Within DFT-HSE06, MoNbRuCu in P2/m (on the lattice of TaNbRuCu) is found to have a density of states within about 0.2 eV of the Fermi energy of 0.635 states/eV per atom and an average v$_F$ of 4.705 10⁵ m/s.

Within WC, ordered LaIn$_{0.5}$Al$_{0.5}$ in Fm-3m is found to have a density of states within about 0.2 eV of the Fermi energy of 0.529 states/eV per atom and an average v$_F$ of 3.821 10⁵ m/s.

Within DFT-r2SCAN, TlMnF$_6$ in R-3 is found to have a density of states within about 0.2 eV of the Fermi energy of 0.297 states/eV per atom and a spin polarization near the Fermi level of 100 %.

LaCu2SiAs in I4mm was studied in DFT-PBEsol, where its density of states within about 0.2 eV of the Fermi energy equals 0.336 states/eV per atom, its polarization-averaged intraband plasma energy equals 3.278 eV, its basal-plane Drude plasma energy ħω_p equals 3.388 eV, its free-carrier plasma energy in the c direction equals 3.046 eV, its bulk resistivity × MFP, directional mean equals 24.13 10⁻¹⁶ Ω m² and its basal-plane resistivity scaling figure of merit (ρ$_{0λ}$) equals 24.03 10⁻¹⁶ Ω m².

NaCaIrH$_6$ in F-43m was studied in DFT-PBEsol, where its volume equals 10 Å3/atom.

Within PBEsol+DMFT, Ta$_3$W$_2$Ru in P4/mmm is found to have a largest long-lived d-shell local moment in the paramagnetic state of 0.078 μB, a maximum short-time (τ = 0) d-shell moment of 1.495 μB and a quasi-particle mass in units of the bare band mass of 1.024.

Cs2TiBr5I in I4mm (-1% biaxial strain in the (110) plane) was studied in DFT-r2SCAN, where its lowest ω$_{opt}$(Γ) (< 0 if imaginary) equals 29.29 cm-1, its average high-frequency dielectric constant equals 3.797 and its polarization-averaged long-wavelength refractive index equals 1.949.

CmCo$_2$ in Fd-3m was studied in DFT-PBEsol (remark: not the ground state), where its second-order elastic constant C$_{44}$ equals 32.82 GPa, its maximum site-projected spin moment equals 6.359 μB, its Poisson's ratio (Voigt–Reuss–Hill average) equals 0.362, its longitudinal wave velocity of the polycrystalline aggregate equals 3.303 km/s, its shear sound speed (polycrystalline) equals 1.535 km/s and its elastic Debye temperature θ$_D$ equals 211.8 K.

Within DFT-PBEsol, HfTiMnRh in P4mm is found to have a lowest ω$_{opt}$(Γ) (< 0 if imaginary) of 112.8 cm-1.

AuCd2AlS4 in I-42m was studied in PET-OMat-S+D3(BJ) (machine-learned potential), where its volume equals 23 Å3/atom.

Within DFT-r2SCAN, TaMoPt$_4$ in Pmmm is found to have a volume of 15 Å3/atom.

Within DFT (LDA), calcite-type GaBO$_3$ in R-3c is found to have a volume of 8 Å3/atom. In experiments on it, the volume is 8.53 Å³/atom (100 K, diffraction).